DFT results

Within GGA-PBE, orthorhombic NbTa2Ge6 in C222, #21 is found to have a formation enthalpy of -0.28 eV atom⁻¹.

Within HSE, the (100) facet of tetragonal In2CuPS2 in I-4m2, #119 (8.0 Å film) is found to have an ionization energy of 5.18 eV.

WMoS2Te2 in Pm was studied in PET-OMAD-S (machine-learned potential) (remark: doubtful: it includes the strain energy of another functional's geometry), where its formation enthalpy equals -0.52 eV atom⁻¹.

Tl3VSe2S2 in Fmm2 was studied in DFT-LDA (remark: doubtful: it includes the strain energy of another functional's geometry), where its formation enthalpy equals -0.53 eV atom⁻¹.

Within PET-MAD-S 1.6+D3(BJ) (machine-learned potential), Al2GaB3P6 in Cm is found to have a formation enthalpy of -0.28 eV atom⁻¹.

Within RPBE, BaCaTiNbO6 in P4mm (remark: doubtful: it includes the strain energy of another functional's geometry) is found to have a formation enthalpy of -2.91 eV atom⁻¹.

monoclinic ordered Ga1.5Al0.5O3 in Cm, #8 was studied in SevenNet-0 (machine-learned potential), where its volume per atom equals 10.6 A^3/atom.

Within DFT-LDA, rhombohedral ordered In0.5Al1.5O3 in R3, #146 is found to have a formation enthalpy of -3.06 eV atom⁻¹.

Within PBE0@PBE, a (110) surface slab of zinc monoselenide (about 8 Å thick, with Te for the outermost Se) is found to have a calculated energy band gap of 3.28 eV.

Within r²SCAN, a (11-20) surface slab of ordered Ba0.5Sr0.5O (about 8 Å thick ({110} on the underlying cubic axes), with Ca for the outermost Ba) is found to have an ionization energy of 3.51 eV.

Within GGA-PBEsol, the (101) facet of tetragonal TlCu2S2 in I4/mmm, #139 (10.7 Å film) is found to have a work function φ of 5.31 eV.

Within r²SCAN, a neutral Nb-on-Hf antisite (site 2 of 2) in Hf3Nb2CN4 in R-3m (40-atom cell) is found to have a mean density of states in a window of roughly ±0.4 eV centred on EF of 0.326 states/eV per atom.

Within GGA-PBE, orthorhombic Co3Ir in Cmc2_1, #36 is found to have a mean density of states in a window of roughly ±0.2 eV centred on EF of 1.136 states/eV per atom, a spin polarization near EF of -19.93 % and a largest atomic spin magnetic moment of 1.736 μB.

The (110) facet of fcc copper (6.3 Å film) was studied in CHGNet 0.3.0 (machine-learned potential), where its specific surface energy equals 1.14 J m-2. Experimentally, Cu (Fm-3m) has a mean surface energy of 1.65 J/m² (solid-vapour).

Within GGA-PBE, rhombohedral In3TiO6 in R3, #146 is found to have a mean density of states in a window of roughly ±0.4 eV centred on EF of 0.279 states/eV per atom, a spin polarization near EF of 29.46 %, a largest atomic spin magnetic moment of 0.208 μB and a formation energy referenced to the R-3c phases of Ti2O3 and In2O3 of 38.05 meV atom⁻¹.

hexagonal diamond elemental silicon was studied in LAK, where its calculated minimum direct band gap equals 1.775 eV. In the lab, Si (Fd-3m) shows a smallest direct gap of 3.4 eV (300 K).

A substitutional As atom in trigonal elemental selenium in P3_121, #152 (under +3% of biaxial strain in the (0001) plane, 1 in 27) was studied in r²SCAN, where its calculated largest energy gap near the Fermi level equals 0.401 eV and its calculated electronic gap between occupied and empty levels equals 0.000 eV. Measurements on undoped Se (P3121) find a band gap of 1.8 eV (0 K).

The (100) facet of melilite-type La2Si3N4O3 (11.7 Å film) was studied in GGA-PBEsol, where its conduction band minimum below the vacuum level equals 2.19 eV.

rhombohedral NiCdO2 in R-3m, #166 was studied in DFT-LDA, where its largest atomic spin magnetic moment equals 1.421 μB.

A Cu-on-Mg substitution in double perovskite barium magnesium tungstate (1 in 4) was studied in GGA-PBEsol, where its calculated largest energy gap near the Fermi level equals 1.479 eV and its calculated electronic gap between occupied and empty levels equals 0.000 eV.

Within GGA-PBE, the (010) facet of orthorhombic Ga3As2Sb in Imm2, #44 (12.6 Å film) is found to have an ionization energy of 4.60 eV.

Within GGA-PBEsol, hexagonal Ag3Ca3AsP2 in P-6, #174 is found to have a ρ of 5.456 g/cm^3, an average nearest-neighbor distance of 2.737 angstrom, a unit cell dimension a of 6.989 angstrom, a c lattice constant of 4.178 angstrom, an As–neighbour distance averaged over the 9 closest atoms of 2.895 angstrom and a P–neighbour distance averaged over the 9 closest atoms of 2.809 angstrom.

A neutral Hf vacancy (6-fold site) in a sheet of Hf3S5Te (27-atom cell) was studied in GGA-PBE, where its thickness between the outermost atoms equals 3.525 angstrom and its average outward displacement of the defect's nearest neighbors equals 0.318 angstrom.

Within rVV10, β-indium(II) selenide is found to have a calculated energy band gap of 0.27 eV. Measurements on it find a band gap of 1.34 eV (as the energy of the lowest free exciton, at 17 K, by optical absorption, on a single crystal).